Calculated properties

Formula; Space group; Case; Functional; Remark; Result; measured
H2TeNF5; P2_1; at 1.5 GPa; r2SCAN+D3(BJ); -; conduction-band effective mass 0.88 m_e; -
Co2Pd2Pt; I4mm; on the lattice of Co2Pd2Ni; GGA-PBEsol; -; magnetic moment per atom 0.83 μ_B/atom; -
Co3NiCu2; P4mm; +1% biaxial strain in the (001) plane; PBEsol+SOC; -; "near-Fermi-level density of states (DOS, window half-width ≈ 0.2 eV) 0.969 states/eV per atom; largest local magnetic moment (spin contribution) 1.610 Bohr magnetons; maximum absolute local orbital moment 0.081 Bohr magnetons"; -
ordered Hf0.5Zr0.25Ti0.25O2; C2/m; +1.5% biaxial strain in the (001) plane, other dimensions held; TPSS; -; calculated E_gap 2.57 eV; -
ordered GaSb0.25As0.75; P6_3mc; -; GGA-PBEsol; -; "arithmetic mean of the Voigt and Reuss shear moduli 37.94 GPa; Young's modulus (Voigt–Reuss–Hill average) 94.77 GPa; C11 118.7 GPa; C12 41.51 GPa; C13 26.86 GPa; C33 138.5 GPa"; -
Hf3Zr3GeSi2; P-62m; -; r²SCAN; -; atomic volume 19.6 Å³ per atom; -
USn; R-3m; +1.6% uniaxial strain along [0001]; GGA-PBEsol; -; ⟨ε_⊥⟩ -0.264 %; -
La2Fe4RhB4; Fmmm; -; GGA-PBEsol; -; magnetic moment per atom 0.24 μ_B/atom; -
HfZrSeO5; Pm; -; HSE06+D3; -; calculated E_gap 2.00 eV; -
C3H5N9; P-1; -3% biaxial strain in the (001) plane; r2SCAN+D3(BJ); -; "elastic strain energy 2.885 meV per atom; average in-plane normal stress (+ tensile, − compressive) -1.705 GPa"; -
CsCl-type cobalt monosilicide; Pm-3m; spins alternating (001) planes; WC; -; magnetic moment per atom 0.00 μ_B/atom; -
FePdNi; C2/m; -; r²SCAN; -; ΔE_f -0.09 eV per atom; -
MgTaRh2; Fm-3m; -; RPA@r2SCAN; doubtful: it includes the strain energy of another functional's geometry; ΔE_f -0.54 eV per atom; -
ScSeF; C2/m; -; SevenNet-0+D3(BJ) (machine-learned potential); -; ΔE_f -2.62 eV per atom; -
TlHF2; P6_3/mmc; -; SevenNet-0 (machine-learned potential); -; "arithmetic mean of the Voigt and Reuss shear moduli 3.82 GPa; Young's modulus (Voigt–Reuss–Hill average) 10.78 GPa; C11 25.31 GPa; C12 14.42 GPa; C13 17.12 GPa; C33 35.42 GPa"; -
Ag5BiO5; C2/m; -; r²SCAN; -; near-Fermi-level density of states (DOS, window half-width ≈ 0.4 eV) 0.323 states/eV per atom; -
bismuth sulphide (Bi2S3); P31c; -0.8% biaxial strain in the (0001) plane; r²SCAN; -; "elastic strain energy 0.755 meV per atom; average in-plane normal stress (+ tensile, − compressive) -0.484 GPa"; -
La2PdCuGe2; P-6m2; -; TM; -; ΔE_f -0.81 eV per atom; -
K2PbSnGeTe4; Cm; -; GGA-PBEsol; -; "median optical excitation energy 2.827 eV; hole eff. mass (directional harmonic avg.) 0.258 m_e"; -
C10H10FeN4O10; P-1; -; r2SCAN+rVV10; -; "unit-cell parameter a 4.801 Å; lattice parameter b 6.405 Å; lattice parameter c 12.14 Å; theoretical density 1.979 g cm⁻³; mean nearest-neighbour distance 1.175 Å; shortest N nearest-neighbour distance 1.029 Å"; a = 4.929, b = 6.426, c = 12.281 Å (single crystal, 298 K, single-crystal X-ray diffraction, on the paper's own axes)
Mg2AsBiO6; R3; -; HSE; -; "calculated lowest direct bandgap 4.053 eV; hole eff. mass (directional harmonic avg.) 2.109 m_e"; -
FeAu5; Cmmm; -; MGGAC; not the ground state; "near-Fermi-level density of states (DOS, window half-width ≈ 0.2 eV) 0.415 states/eV per atom; spin polarisation near the Fermi level -38.41 %; largest local magnetic moment (spin contribution) 3.319 Bohr magnetons"; -
Mn6Te5S; R32; -; GGA-PBEsol; not the ground state; ΔE_f -0.05 eV per atom; -
PbHg2S2Se; Cmc2_1; -; HSE; -; calculated lowest direct bandgap 2.189 eV; -